compound & symmetry & case & method & remark & top zone-centre optical mode [cm^-1] & observed \\
\hline
Ba$_{2}$ZnN$_{2}$ & I4/mmm, No. 139 & (100) in-plane biaxial strain of -3% & PBEsol & without LO-TO splitting & 679 & - \\
HfTaGe$_{2}$Si$_{2}$ & C2, No. 5 & - & MACE-MPA-0 (machine-learned potential) & without LO-TO splitting & 308 & - \\
InSe & I4/mcm, No. 140 & - & PBEsol & without LO-TO splitting & 229 & InSe (gamma (layered), R3m): highest zone-centre phonon = 227 cm⁻¹ (Raman) \\
GaN & - & (0001) in-plane biaxial strain of -0.75% & vdW-DF2 & without LO-TO splitting & 620 & unstrained GaN (P63mc): highest zone-centre phonon = 692 cm⁻¹ (300 K, inelastic x-ray scattering) \\
Sn2SiC3 & Cm & - & PET-OMat-S (machine-learned potential) & without LO-TO splitting & 1410 & - \\
MnCoPd & I4mm & - & MACE-MPA-0 (machine-learned potential) & doubtful: it relaxed to a cell whose proportions differ from the given one's by over 8%; without LO-TO splitting & 205 & - \\
Cd$_{3}$SnSe$_{4}$ & Cmmm, No. 65 & - & PET-OMat-S (machine-learned potential) & without LO-TO splitting & 137 & - \\
TaSiC$_{2}$ & P3m1, No. 156 & - & PET-OMat-S (machine-learned potential) & without LO-TO splitting & 777 & - \\